{"compound": "Ge1 Pd2 Si1", "space_group": "P4/mmm", "method": "GGA-PBEsol", "remark": "without LO-TO splitting", "top zone-centre optical mode [1/cm]": 304}
{"compound": "Mo1 W1", "space_group": "Cmmm", "system": "uniaxial strain ε = +1.5% along [001]", "method": "LAK", "remark": "without LO-TO splitting", "top zone-centre optical mode [1/cm]": 225}
{"compound": "Ba2PTaO6", "space_group": "P4/mmm", "method": "LDA", "remark": "without LO-TO splitting", "top zone-centre optical mode [1/cm]": 647}
{"compound": "w-AlN", "system": "uniaxial strain ε = -0.8% along [11-20]", "method": "GGA-PBEsol", "remark": "without LO-TO splitting", "top zone-centre optical mode [1/cm]": 718, "observed": "AlN (F-43m): highest zone-centre phonon = 646 cm⁻¹ (film, infrared spectroscopic ellipsometry)"}
{"compound": "ScCd2AsO6", "space_group": "P4/mmm", "method": "PET-OMat-S (machine-learned potential)", "remark": "without LO-TO splitting", "top zone-centre optical mode [1/cm]": 808}
{"compound": "Si5 Sn3", "space_group": "P-43m", "system": "uniaxial strain ε = -1.2% along [111]", "method": "GGA-PBEsol", "remark": "without LO-TO splitting", "top zone-centre optical mode [1/cm]": 433}
{"compound": "Co1 Ni1 Si4", "space_group": "P4/mmm", "system": "at a pressure of 1.5 GPa", "method": "GGA-PBEsol", "remark": "without LO-TO splitting", "top zone-centre optical mode [1/cm]": 438}
{"compound": "In2 N4 Sc1 Y1", "space_group": "Pmmm", "system": "uniaxial strain ε = +1% along [001]", "method": "PET-MAD-S 1.6 (machine-learned potential)", "remark": "without LO-TO splitting", "top zone-centre optical mode [1/cm]": 577}
{"compound": "Bi2 Ge1 S2 Te2", "system": "sheet, uniaxial strain of +3.2% in the sheet plane, transverse to the shortest primitive vector", "method": "GGA-PBEsol", "remark": "without LO-TO splitting", "top zone-centre optical mode [1/cm]": 233}
{"compound": "double perovskite Cs2CuInBr6", "method": "SevenNet-0 (machine-learned potential)", "remark": "without LO-TO splitting", "top zone-centre optical mode [1/cm]": 144}
{"compound": "ZnPb3O4", "space_group": "I4mm", "method": "PBE+D3(BJ)", "remark": "without LO-TO splitting", "top zone-centre optical mode [1/cm]": 516}
{"compound": "NiAs-type MgTe", "space_group": "P63/mmc", "system": "-1% biaxial strain in the (10-10) plane", "method": "GGA-PBEsol", "remark": "without LO-TO splitting", "top zone-centre optical mode [1/cm]": 312}
{"compound": "Nb1 O4 Ta1", "space_group": "Pmn21", "method": "SevenNet-0 (machine-learned potential)", "remark": "without LO-TO splitting", "top zone-centre optical mode [1/cm]": 594}
{"compound": "Mg4Sn3SiP8", "space_group": "P3m1", "method": "PET-OMat-S (machine-learned potential)", "remark": "without LO-TO splitting", "top zone-centre optical mode [1/cm]": 488}
{"compound": "SbF3", "space_group": "Pm-3m", "method": "LDA", "remark": "doubtful; without LO-TO splitting", "top zone-centre optical mode [1/cm]": 155}
{"compound": "Hf1 N2 Zr1", "space_group": "P4/mmm", "system": "at a pressure of 9 GPa", "method": "GGA-PBE", "remark": "without LO-TO splitting", "top zone-centre optical mode [1/cm]": 543}
{"compound": "B2 YRh", "space_group": "Pm-3m", "system": "uniaxial strain ε = -0.75% along [001]", "method": "LDA", "remark": "without LO-TO splitting", "top zone-centre optical mode [1/cm]": 152}
{"compound": "Hg3S2Se", "space_group": "P3m1", "method": "PET-OMAD-S (machine-learned potential)", "remark": "without LO-TO splitting", "top zone-centre optical mode [1/cm]": 269}
{"compound": "Ba1 F4 Sr1", "space_group": "P4/mmm", "method": "GGA-PBE", "remark": "without LO-TO splitting", "top zone-centre optical mode [1/cm]": 326}
{"compound": "Ba2ZnTeO6", "space_group": "Fm-3m", "system": "-1% biaxial strain in the (001) plane", "method": "PET-OMAD-S (machine-learned potential)", "remark": "without LO-TO splitting", "top zone-centre optical mode [1/cm]": 673}
{"compound": "Cs2AuYI6", "space_group": "P4/mmm", "method": "MACE-MPA-0 (machine-learned potential)", "remark": "without LO-TO splitting", "top zone-centre optical mode [1/cm]": 166}
{"compound": "In2 Ni8 Se1", "space_group": "P4/mmm", "method": "PET-OMat-S (machine-learned potential)", "remark": "without LO-TO splitting", "top zone-centre optical mode [1/cm]": 259}
{"compound": "trigonal Te", "space_group": "P3121", "method": "PBEsol+D3(BJ)", "remark": "without LO-TO splitting", "top zone-centre optical mode [1/cm]": 128, "observed": "highest zone-centre phonon = 144 cm⁻¹ (crystalline tellurium (helical chains), Raman spectroscopy)"}
{"compound": "Al2 Au2 Th1", "space_group": "P4/nmm", "system": "+1.5% biaxial strain parallel to (110)", "method": "GGA-PBEsol", "remark": "without LO-TO splitting", "top zone-centre optical mode [1/cm]": 336}
{"compound": "rock-salt SrTe", "space_group": "Fm-3m", "method": "GGA-PBE", "remark": "without LO-TO splitting", "top zone-centre optical mode [1/cm]": 109}
{"compound": "Cd1 Hg2 S6 Zn3", "space_group": "Cm", "method": "SevenNet-l3i5+D3(BJ) (machine-learned potential)", "remark": "without LO-TO splitting", "top zone-centre optical mode [1/cm]": 315}
{"compound": "Si3 Sn1", "space_group": "R3m", "method": "GGA-PBE", "remark": "without LO-TO splitting", "top zone-centre optical mode [1/cm]": 459}
{"compound": "Cd1 O7 Si2 Sn1", "space_group": "C2", "method": "GGA-PBE", "remark": "without LO-TO splitting", "top zone-centre optical mode [1/cm]": 1022}
{"compound": "Ca3 O9 Sn2 Zr1", "space_group": "Cmmm", "method": "MACE-MPA-0 (machine-learned potential)", "remark": "without LO-TO splitting", "top zone-centre optical mode [1/cm]": 801}
{"compound": "Cl1 Cs1 I2 Sn1", "space_group": "Pmmm", "method": "PBE+D3(BJ)", "remark": "without LO-TO splitting", "top zone-centre optical mode [1/cm]": 120}
{"compound": "AgI-IV", "system": "-1.5% biaxial strain parallel to (001)", "method": "PBE+D3(BJ)", "remark": "without LO-TO splitting", "top zone-centre optical mode [1/cm]": 128, "observed": "AgI (P63mc): highest zone-centre phonon = 112 cm⁻¹ (nanostructure, Raman scattering)"}
{"compound": "Ba1 Hf2 O6 Pb1", "space_group": "P4/mmm", "method": "MACE-MPA-0 (machine-learned potential)", "remark": "without LO-TO splitting", "top zone-centre optical mode [1/cm]": 737}